Calculations on Zn₅Se₄S in R3m with Boltzmann equation in r2SCAN yield an off-diagonal share of the lattice thermal conductivity at 300 K from r2SCAN Boltzmann transport of 1.20 %, a r2SCAN Boltzmann-transport lattice thermal conductivity anisotropy (highest/lowest direction) at 300 K of 1.18, a κ_lat along the lowest-conductivity axis (T = 300 K, r²SCAN) of 13.3 W/mK, a r2SCAN BTE mode-averaged phonon linewidth normalized by frequency at 300 K of 1.34 % and an isotropic average of the lattice thermal conductivity tensor at 300 K (Boltzmann transport, r2SCAN meta-GGA) of 14.93 W/mK. Calculations on Hf3SnO8 in P2 with Boltzmann equation in r2SCAN yield an off-diagonal share of the lattice thermal conductivity at 300 K from r2SCAN Boltzmann transport of 3.00 %, a r2SCAN Boltzmann-transport lattice thermal conductivity anisotropy (highest/lowest direction) at 300 K of 1.55, a κ_lat along the lowest-conductivity axis (T = 300 K, r²SCAN) of 8.49 W/mK, a r2SCAN BTE mode-averaged phonon linewidth normalized by frequency at 300 K of 1.30 % and an isotropic average of the lattice thermal conductivity tensor at 300 K (Boltzmann transport, r2SCAN meta-GGA) of 11.41 W/mK. With Boltzmann equation in r2SCAN, we obtain for half-Heusler TiCoSb in F-43m an off-diagonal share of the lattice thermal conductivity at 300 K from r2SCAN Boltzmann transport of 0.00 %, a r2SCAN Boltzmann-transport lattice thermal conductivity anisotropy (highest/lowest direction) at 300 K of 1.00, a lowest directional κ_L at 300 K (r2SCAN, phonon BTE) of 24.97 W/mK, a r2SCAN BTE mode-averaged phonon linewidth normalized by frequency at 300 K of 0.40 % and a lattice thermal conductivity (κ_xx + κ_yy + κ_zz)/3 at 300 K in r2SCAN of 24.97 W/mK. In experiments on TiCoSb (F-43m), the thermal conductivity is 25 W/(m K) (300 K). With Boltzmann equation in r2SCAN+rVV10, we obtain for BiSbTe₃ in R3m an off-diagonal share of the lattice thermal conductivity at 300 K from r2SCAN Boltzmann transport of 7.56 %, a r2SCAN Boltzmann-transport lattice thermal conductivity anisotropy (highest/lowest direction) at 300 K of 2.95, a lowest directional κ_L at 300 K (r2SCAN, phonon BTE) of 0.63 W/mK, a r2SCAN BTE mode-averaged phonon linewidth normalized by frequency at 300 K of 2.77 % and an isotropic average of the lattice thermal conductivity tensor at 300 K (Boltzmann transport, r2SCAN meta-GGA) of 1.44 W/mK. In the lab, BiSbTe3 (R-3m) shows a thermal conductivity of 1 W/(m K) (lattice part, p-type).